Compound & Symmetry & Case & measured & Method & Remark & Work function [eV] \\
\hline
Al$_{12}$Mo & Im$\bar{3}$ & (001)-oriented surface, 7.5 Å slab & - & PBE & - & 4.06 \\
NiCo$_2$Ir & Pmmm & (110)-oriented surface, 8.4 Å slab & - & revPBE & not the ground state & 5.02 \\
Ir3Rh & I4/mmm & (100) surface, 3.8 Å film & - & PBEsol & - & 5.66 \\
RuLuS$_2$ & R$\bar{3}$m & (11$\bar{2}$0)-oriented surface, 7.7 Å slab & - & PBE & - & 3.95 \\
FeNi & C2/m & (001)-oriented surface, 17.0 Å slab & - & PBEsol & - & 4.22 \\
germanium carbide & R$\bar{3}$m & (11$\bar{2}$0)-oriented surface, 16.3 Å slab & - & PBE & - & 4.42 \\
3R-niobium(IV) sulfide & - & sheet, 1 layer thick & - & PBE & - & 6.06 \\
TaTiCN & R3m & (11$\bar{2}$0)-oriented surface, 7.7 Å slab & - & PBEsol & - & 3.67 \\
Pb2SSe & R-3m & (11-20) surface, 6.5 Å film & - & PBE & - & 4.35 \\
GaZnPtSr & R3m & (11$\bar{2}$0)-oriented surface, 10.9 Å slab & - & PBEsol & - & 3.63 \\
PdSe2 & Pa-3 & (111) surface, 7.2 Å film & PdSe2 (puckered pentagonal layered, Pbca): work function 4.88 eV (film, 20 layers, Kelvin probe force microscopy) & PBEsol & - & 5.47 \\
Ta$_3$B$_2$ & - & (100) film, thickness t ≈ 9 Å & - & PBEsol & - & 4.26 \\
CuAl & C2/m & (100)-oriented surface, 8.6 Å slab & - & LDA & - & 4.68 \\
SnHfSe$_4$ & P2/m & sheet, 3L & - & r2SCAN+D3(BJ) & - & 6.15 \\
TaTiC & Imma & (110)-oriented surface, 6.5 Å slab & - & PBEsol & - & 4.02 \\
TiCrP & P-62m & (10-10) surface, 22.0 Å film & - & PBEsol & doubtful & 4.10 \\
GaAl2 & - & (001) film, about 9 Å thick ({111} on the underlying cubic axes), with Sn for the outermost Al & - & LDA & - & 4.18 \\
B2 cobalt monoaluminide & Pm$\bar{3}$m & (110)-oriented surface, 10.0 Å slab & - & LDA & - & 5.03 \\
magnesium monoxide & - & (110) film, around 14 angstroms thick, outermost magnesium swapped out for nickel & - & LDA & - & 5.59 \\
manganese aluminum germanide & - & (100) film, thickness t ≈ 8 Å & - & RPBE & - & 4.32 \\
MnP-type nickel monosilicide & - & (100)-oriented surface, 15.3 Å slab & NiSi (Pnma): work function 4.84 eV & PBEsol & - & 4.85 \\
LiSc2Pt & Fm-3m & (110) surface, 6.9 Å film & - & PBEsol & - & 3.53 \\
B6C3SeS2 & - & neutral S-on-B antisite (3-fold site) in a sheet, 36-atom cell & - & PBEsol & doubtful & 3.32 \\
half-Heusler SnCuMg & - & (110)-oriented surface, 8.7 Å slab & - & PBEsol & - & 4.32 \\